Computed values

Formula; Space group; System; experiment; Theory; Remark; Result
SnGe₁₁Si₂; R3m; under 4 GPa pressure; -; HSE; -; calculated E_g^dir 0.538 eV
Cr₂Ru; P-3m1; -; -; rVV10; doubtful; magnetization M 0.57 Bohr magnetons per atom
In₂CF₂; R-3m; -; -; SevenNet-l3i5+D3(BJ) (machine-learned potential); -; "C44 18.37 GPa; VRH Poisson's ratio 0.294"
CsCrSO₆; P312; magnetic configuration: parallel; -; LDA; -; magnetization M 0.11 Bohr magnetons per atom
TiPdSi; P6₃mc; -; -; GGA-PBEsol; -; B_0 163 GPa
CsCl-type indium monotelluride; -; under 1.5 GPa pressure; InTe (Fm-3m) at ambient pressure: volume 29.22 Å³/atom (diffraction); GGA-PBEsol; -; volume per atom 26.4 Å3/atom
ordered Cs₀.₇₅K₀.₂₅O₂; C2; -; -; GGA-PBEsol; -; calculated E_gap 0.00 eV
FeIr₄In₃; P4/mmm; -2.4% (001) biaxial strain; -; GGA-PBEsol; -; magnetization M 0.49 Bohr magnetons per atom
As₂O₃ (arsenic trioxide); R3m; [1-100] axis strained uniaxially by -2%; unstrained As2O3 (P21/c): volume 15.41 Å³/atom (diffraction); SCAN+rVV10; -; volume per atom 17.6 Å3/atom
Zr₂TiCo₂Si₃; Cmc2₁; +2% (001) biaxial strain; -; HSE; -; calculated E_gap 0.00 eV
Ti₂NbSiGe₅; C2; -; -; r2SCAN+rVV10; -; volume per atom 15.5 Å3/atom
VNbO₄; P-4m2; -; -; HSE; -; highest spin moment of any atom 1.877 μ_B
rock-salt magnesium sulfide; Fm-3m; -; -; HSE; -; calculated E_g^dir 4.862 eV
AgInSe₂ (silver indium selenide); Fd-3m; -; AgInSe2 (I-42d): volume 27.27 Å³/atom (diffraction); GGA-PBEsol; -; volume per atom 21.7 Å3/atom
Mn₂IrCo₂PdGa₂; P-4m2; -; -; BEEF-vdW; -; "density of states within about 0.2 eV of the Fermi energy 0.322 states/eV per atom; spin polarization near the Fermi level 66.42 %; highest spin moment of any atom 3.313 μ_B"
RuZrWN₂; R3m; -; -; RPA@PBEsol; doubtful: it includes the strain energy of another functional's geometry; formation energy from the elements -0.44 eV/atom
PbH₃Br; Cmc2₁; under 5 GPa pressure; -; r2SCAN+D3(BJ); -; volume per atom 15.4 Å3/atom
Ta3Sn; Pm-3n; at 2 GPa; Ta3Sn (A15, Pm-3n) at ambient pressure: band gap 0 eV (a metal, no gap); LAK; -; calculated E_gap 0.00 eV
Ti₂Si₅C₇; R3m; -0.75% (0001) biaxial strain; -; r²SCAN; -; conduction-band effective mass 0.53 m_e
CuAu-ordered copper indium sulfide; P-4m2; +1.6% (001) biaxial strain; unstrained CuInS2 (I-42d): volume 21.20 Å³/atom (diffraction); r2SCAN+D3(BJ); -; volume per atom 21.1 Å3/atom
Ag5PO4F2; Amm2; -3% uniaxial strain along [100]; -; SOGGA; -; "strain energy 2.773 meV/atom; uniaxial normal stress (compression negative) -2.388 GPa"
InAlBP3; Imm2; -; -; r²SCAN; -; volume per atom 18.8 Å3/atom
C₃H₉ISn; P2₁/m; under 3 GPa pressure; -; r²SCAN; -; calculated E_gap 3.72 eV
Ga4B3P7; R3; -; -; MACE-MPA-0 (machine-learned potential); -; lowest zone-centre optic mode frequency (negative when imaginary) 103.5 cm-1